SrAl2O4 (space group Pnma) by HSE06 -> calculated smallest valence-to-conduction band separation at the same k-point 6.25 eV, calculated Eg^SOC 6.25 eV [experiment: SrAl2O4 (P21): band gap 6.5 eV, optical gap 6.5 eV (onset of fundamental absorption in VUV spectra)]
C8H9BCuF6N4 (space group P4/nbm) by HSE06 -> calculated smallest valence-to-conduction band separation at the same k-point 3.97 eV